Simulation summary

Crystal, Symmetry, System, measured, Theory, Remark, Result
tetragonal CdMgCs2P2, No. 115, "neutral Cs self-interstitial (Cs_i), vs. pure elements, 24 atoms/cell", -, PBEsol, -, formation energy 3.48 eV
hexagonal CuPtNb, No. 187, "neutral vacancy on the Nb sublattice (V_Nb), vs. pure elements, 36 atoms/cell", -, PBEsol, doubtful, formation energy 3.60 eV
monoclinic MnScLi2Se4, No. 10, "neutral vacancy on the Mn sublattice (V_Mn), 32-atom host supercell", -, PBEsol+DMFT, -, largest lasting moment of a d shell in the paramagnet 3.513 μB; largest instantaneous moment of a d shell 3.697 μB
V6CrGa, Pm-3, -, -, HSE06, -, computed band gap 0.00 eV
AgAlO2, P63/mmc, "Pt substituting for Ag, 1 in 8", undoped AgAlO2 (Pna21): band gap = 2.95 eV (powder), LC-ωPBE, -, computed widest gap near the Fermi level 1.627 eV; computed gap between filled and empty levels 0.000 eV
Fe3Pd13, Amm2, "Cu substituting for Pd (site 3 of 7), 1 in 26", -, r2SCAN, -, substitution energy 0.10 eV
orthorhombic Nb5Ge, No. 65, "neutral vacancy on the Nb sublattice (V_Nb) (site 2 of 3), 24-atom simulation cell, Ge-rich chemical potentials", -, SevenNet-0 (machine-learned potential), doubtful: it relaxed to a cell whose proportions differ from the given one's by over 8%, formation energy 1.59 eV
gamma-Mg2GeO4, -, "C-for-O substitution (C_O), sublattice concentration 1/32", -, HSE06, -, lattice constant a 8.279 Å; mean distance from the doped site to its nearest neighbour 1.882 Å; change in volume per atom 1.140 %
rhombohedral MnMgC2O6, No. 148, "Cu-for-Mn substitution (Cu_Mn), sublattice concentration 1/4", -, PBEsol+DMFT, -, largest lasting moment of a d shell in the paramagnet 4.856 μB; largest instantaneous moment of a d shell 4.870 μB
triclinic Ga6InSb7, No. 1, "neutral vacancy on the Ga sublattice (V_Ga) (site 1 of 6), 28-atom host supercell", -, HSE06, -, computed widest gap near the Fermi level 0.428 eV; computed gap between filled and empty levels 0.000 eV
trigonal RhBaSbO6, No. 149, "S-for-O substitution (S_O), with 16.7% sulfur", -, r2SCAN, -, net spin moment of the cell 2 μB; largest spin moment on one atom 0.893 μB
triclinic GaAuTe2, No. 1, "Cd-for-Ga substitution (Cd_Ga) (next to 1 Au and 4 Te), sublattice concentration 1/8", -, r2SCAN+D3(BJ), -, substitution energy 0.13 eV
tetragonal MnNa2SiSe4, No. 81, -, -, r2SCAN, -, lattice constant a 6.686 Å; lattice constant c 9.480 Å
Hf6C5O, C2/m, "(010) surface, 14.6 Å film", -, HSE06, -, computed band gap 0.00 eV
cubic IrBaGe, No. 198, "Ca-for-Ba substitution (Ca_Ba), sublattice concentration 1/8", -, r2SCAN, doubtful: the result may have an error that comes from the set-up or the analysis, mean distance from the doped site to its 11 nearest neighbours 3.416 Å
CoIr2, -, "(110)-oriented film, ~9 Å slab cut parallel to the {100} planes of the cubic parent structure", -, MGGAC, -, density of states within about 0.2 eV of the Fermi level 1.218 states/eV per atom; spin polarisation near the Fermi level -9.01 %; largest spin moment on one atom 2.074 μB
tetragonal Pd9Hf2Mg, No. 123, "neutral vacancy on the Pd sublattice (V_Pd) (site 4 of 4), vs. pure elements, 24 atoms/cell", -, r2SCAN+SOC, doubtful: it includes the strain energy of another functional's geometry, formation energy 1.81 eV
orthorhombic Pt3Fe2, No. 43, -, -, PBEsol, without LO-TO splitting, highest zone-center phonon frequency 232 cm⁻¹
tetragonal ordered CdS0.5Se0.5, No. 141, -, -, r2SCAN, -, lattice constant a 5.576 Å; lattice constant c 11.13 Å; density 6.446 g/cm³; mean distance to the nearest neighbour 2.724 Å; shortest distance between two atoms 2.702 Å
Cu2MoSe4, I-42m, "sheet, 4 layers", -, r2SCAN+rVV10, -, electron affinity 4.42 eV
anti-CdI2-type Ti2O, No. 164, -, -, AM05, -, density of states within about 0.4 eV of the Fermi level 0.427 states/eV per atom
monoclinic MnCa2Br6, No. 12, "2D sheet, 1 monolayer", -, HSE12s, -, net magnetic moment 0.56 μB per atom
tetragonal Zn4NiRh3, No. 123, "Ag-for-Rh substitution (Ag_Rh) (8-fold site), sublattice concentration 1/12", -, r2SCAN, -, lattice constant a 2.975 Å; lattice constant c 11.73 Å; mean distance from the doped site to its 8 nearest neighbours 2.651 Å; change in volume per atom 0.770 %
trigonal Zn2CdSTe2, No. 156, -, -, PBEsol, -, hole mass (harmonic mean over directions) 0.192 m_e; shear modulus (Hill average) 21.93 GPa; Young's modulus (Hill average) 57.89 GPa; elastic constant C11 89.50 GPa; elastic constant C12 38.53 GPa